ScAg2Al [Fm-3m]; r2SCAN+rVV10; formation energy per atom -0.33 eV atom⁻¹
W7B2(010) surface [Cmmm]; RPBE (remark: on (010), nearest to B); RPBE dissociative adsorption energy of N2 (adjacent fragments) -1.23 eV
Heusler Rh2ZrSn(110) surface; r2SCAN meta-GGA; work function Φ 4.04 eV
FeOCl [P-3m1]; r2SCAN+rVV10; formation energy per atom -1.32 eV atom⁻¹; vs measured: FeOCl (Pmmn): formation enthalpy -414.2 kJ/mol (powder, 298 K, calorimetry)
RhPdAs [Pnma], (001) surface; r2SCAN+rVV10; E_surf 1.63 J/m²
Cd3(OH)6·2H2O [P-1]; r2SCAN+D4; theoretical density 4.01 g/cm3
BaBiO2I [Cmcm]; r2SCAN+rVV10; mean atomic volume 24.8 A^3/atom; vs measured: volume 24.69 Å³/atom (diffraction)
Ag2SeO4 [Fddd]; r2SCAN meta-GGA; theoretical density 5.77 g/cm3; E_compound − E_competing phases -55 meV per atom; cohesion energy 3.34 eV atom⁻¹